Computed values

| Formula | Symmetry | System | Theory | Remark | Result | measured |
|---|---|---|---|---|---|---|
| Li2MgO4Zr (100) surface | No. 119 | 10.5 Å film | HSE06 | - | calculated smallest direct gap 4.767 eV | - |
| I6LaY | No. 146 | - | LDA | - | mean electron mass 1.27 m_e | - |
| GeMoSi | No. 11 | - | PBE | - | shortest distance between two atoms 2.477 Å | - |
| Ge3N4 | I-43d | neutral Ge interstitial, 28-atom cell, N-rich | PBE | doubtful: it includes the strain energy of another functional's geometry | defect formation energy 7.98 eV | - |
| ordered GaSe0.875S0.125 | - | neutral missing selenium atom (site 1 of 3) in a sheet, 32-atom cell | HSE06@PBE | - | ionization energy 5.80 eV | - |
| Ag2SnTe3 (100) surface | No. 44 | 9.1 Å film | LDA | doubtful: it includes the strain energy of another functional's geometry | surface energy 0.36 J/m2 | - |
| AsSiV6 | No. 200 | aluminum-for-arsenic substitution, 1 in 4 | r²SCAN | doubtful | density of states within about 0.4 eV of the Fermi level 0.962 states/eV per atom | - |
| Mo3Sn | - | (0001) thin film, about 9 Å thick, with Ga for the outermost Sn | PBEsol | - | density of states within about 0.2 eV of the Fermi level 0.729 states/eV per atom | - |
| Al2Co3Ti | No. 51 | - | r²SCAN | - | density of states within about 0.4 eV of the Fermi level 0.339 states/eV per atom; spin polarisation near the Fermi level 50.20 %; largest spin moment on one atom 0.766 μB | - |
| FeB-type TiSi | Pnma | - | PBE | - | lattice constant a 6.532 Å; lattice constant b 3.647 Å; lattice constant c 5.007 Å | a = 6.55, b = 3.64, c = 4.99 Å (published cell of synthetic TiSi, on the paper's own axes) |
| ordered NiGe0.5Si0.5 (010) surface | No. 11 | 5.1 Å film | PBE | - | surface energy 1.53 J/m2 | - |
| AlB2-type B2Hf | - | - | PBEsol | - | energy of formation -1.09 eV/atom | formation enthalpy -336.1 kJ/mol |
| ordered LiGa0.5Al0.5O2 (010) surface | No. 12 | 4.3 Å film | PBE+D3(BJ) | - | electron affinity 3.27 eV | - |
| Mn4Se3Te | Amm2 | sheet, 2 layers | PBE+D3(BJ) | - | density of states within about 0.2 eV of the Fermi level 0.546 states/eV per atom; spin polarisation near the Fermi level 43.71 %; largest spin moment on one atom 1.596 μB | - |
| Al3Au3Ni2 (110) surface | No. 99 | 6.9 Å film | PBE | - | density of states within about 0.2 eV of the Fermi level 0.467 states/eV per atom | - |
| CoCu | No. 194 | - | SevenNet-0 (machine-learned potential) | - | energy of formation 0.13 eV/atom | - |
| ordered In0.25Ga0.75As0.5Sb0.5 | No. 156 | neutral missing gallium atom (site 2 of 3), under +1.6% of biaxial strain in the (0001) plane, 32-atom cell | PBE | - | mean outward shift of the defect site's first shell of neighbours -0.256 Å; largest shift of a host atom 0.331 Å | - |
| SSeSn | No. 156 | arsenic-for-selenium substitution (site 1 of 2), 1 in 8 | PBE+D3(BJ) | doubtful | substitution energy 1.47 eV | - |
| FeSe | P4/nmm | sheet, 1 layer | rev-vdW-DF2 | doubtful | density of states within about 0.2 eV of the Fermi level 0.717 states/eV per atom | - |
| ordered Mg0.4Zn0.6O | No. 160 | - | MACE-MPA-0 (machine-learned potential) | - | shear modulus (Hill average) 44.73 GPa; Young's modulus (Hill average) 119.8 GPa; elastic constant C11 204.2 GPa; elastic constant C12 94.10 GPa; elastic constant C13 76.74 GPa; elastic constant C33 209.5 GPa | - |
| FK (110) surface | No. 225 | 20.6 Å film | PBE+D3(BJ) | doubtful: it includes the strain energy of another functional's geometry | surface energy 0.57 J/m2 | - |
| AlCOSc | No. 166 | arsenic-for-carbon substitution, 1 in 8 | PET-OMAD-S (machine-learned potential) | - | substitution energy 0.87 eV | - |
| AsBGaSb (11-20) surface | No. 160 | 3.8 Å film | PBEsol | - | mean distance to the nearest neighbour 2.157 Å; distance between the film's outermost nuclei 2.602 Å; shortest distance between two atoms 2.012 Å | - |
| CuIrNiRu (110) surface | No. 25 | 4.4 Å film | PBE | - | surface energy 2.01 J/m2 | - |